Calculated properties

crystal, symmetry, case, measured, method, remark, IP [eV]
trigonal GaAlNP, #156, "(11-20) facet, film thickness 8.6 Å", -, HSE06, -, 5.40
orthorhombic MgZn2Se3, #44, "(0 1 0) facet, film thickness 18.3 Å", -, HSE06@PBE, -, 6.68
tetragonal K4IrO4, #87, "(1 0 0) facet, film thickness 7.8 Å", -, PBEsol, -, 1.66
orthorhombic Sc2AlN3, #36, "(1 0 0) facet, film thickness 16.0 Å", -, PBE, -, 2.70
P, -, "Sb substituting for P in a sheet, under +0.8% of biaxial strain in its plane, 12.5% Sb", -, r²SCAN, doubtful, 4.87
rhombohedral GeSe, #160, "ultrathin sheet, 3 ML", "GeSe (orthorhombic layered, Pnma): ionisation energy = 5.48 eV (XPS)", rev-vdW-DF2, doubtful, 5.35
orthorhombic HgZnO2, #65, "(1 1 0) facet, film thickness 18.3 Å", -, PBE+D4, -, 5.75
PbHgSe2, R3m, "sheet, 2 layers", -, r2SCAN+D3(BJ), doubtful, 6.07